DFT results

TaWSe3Te [P3m1]
functional: rev-vdW-DF2
V/N: 22.5 A^3/atom

tetragonal AlInSb$_2$ [I$\bar{4}$2d]
functional: DFT-PBEsol
V/N: 31.8 A^3/atom

K5NaSe3 [P-62m], at 6 GPa
functional: DFT-PBE
V/N: 27.9 A^3/atom

MoPt2-type VPt2 [Immm], +2.4% biaxial strain in the (100) plane
functional: MEAM (force field)
V/N: 14.7 A^3/atom
lab value: unstrained VPt2 (Immm): volume = 14.39 Å³/atom (diffraction)

tetragonal InSc$_2$YN$_4$ [I4/mmm]
functional: PET-OMat-S (machine-learned potential)
V/N: 12.8 A^3/atom

cubic LiPtSi [F$\bar{4}$3m]
functional: DFT-PBEsol
V/N: 15.2 A^3/atom

CeCu3GaAl [P2/m], +2.4% biaxial strain in the (010) plane
functional: DFT (LDA)
V/N: 15.7 A^3/atom

monoclinic PtTiS$_2$Se$_2$ [P2/m]
functional: PBE+D3(BJ)
V/N: 19.7 A^3/atom

monoclinic Al$_2$Ni$_3$Ti$_3$ [Pm], (001) biaxial strain, ε = +2%
functional: DFT-PBEsol
V/N: 13.5 A^3/atom

Ti2TaVS8 [Cmm2], +1% biaxial strain in the (100) plane
functional: MACE-MPA-0 (machine-learned potential)
V/N: 19.7 A^3/atom

rhombohedral GaAuNI [R3m]
functional: r²SCAN+D3(BJ)
V/N: 21.1 A^3/atom

Ba4CaO5 [I4/mmm], -1.6% biaxial strain in the (100) plane
functional: rigid-ion Morse (force field)
V/N: 19.1 A^3/atom

Ba2CaOsO6 [Fm-3m]
functional: DFT-PBEsol
V/N: 14.5 A^3/atom
lab value: volume = 14.60 Å³/atom (diffraction)

Ga3AlAs4 [Cm], +1.5% uniaxial strain along [001]
functional: DFT-PBEsol
V/N: 23.1 A^3/atom

monoclinic WMn$_3$Sb$_4$ [P2/m]
functional: DFT-PBEsol
V/N: 19.0 A^3/atom

cubic perovskite potassium nickel trifluoride, (001) biaxial strain, ε = -0.8%
functional: RPBE
remark: doubtful
V/N: 13.7 A^3/atom

B2 MgY
functional: BLYP
V/N: 27.9 A^3/atom
lab value: volume = 27.37 Å³/atom (diffraction)

orthorhombic BaCO$_3$ (barium carbonate) [Pnma]
functional: SevenNet-l3i5 (machine-learned potential)
V/N: 17.5 A^3/atom
lab value: volume = 15.23 Å³/atom (298 K, diffraction)

TaGa3 [I4/mmm], at 9 GPa
functional: DFT-PBE
V/N: 15.2 A^3/atom
lab value: TaGa3 (I4/mmm) at ambient pressure: volume = 16.05 Å³/atom (diffraction)

tetragonal GaInN$_2$ [P$\bar{4}$m2]
functional: PBE+D4
V/N: 13.4 A^3/atom

tetragonal In$_2$SnSe$_4$ [I$\bar{4}$m2]
functional: DFT (r2SCAN)
V/N: 26.4 A^3/atom

orthorhombic Ga$_2$Ca$_5$As$_6$ [Pbam], under an applied pressure of 2 GPa
functional: DFT-PBEsol
V/N: 22.6 A^3/atom
lab value: Ga2Ca5As6 (Pbam) at ambient pressure: volume = 23.90 Å³/atom (diffraction)

Ge3Si [P-4m2], +1% uniaxial strain along [001]
functional: PET-OMat-S (machine-learned potential)
V/N: 23.0 A^3/atom

hexagonal Ga$_2$Ir$_3$Eu [P6/mmm]
functional: PBE+U
V/N: 18.0 A^3/atom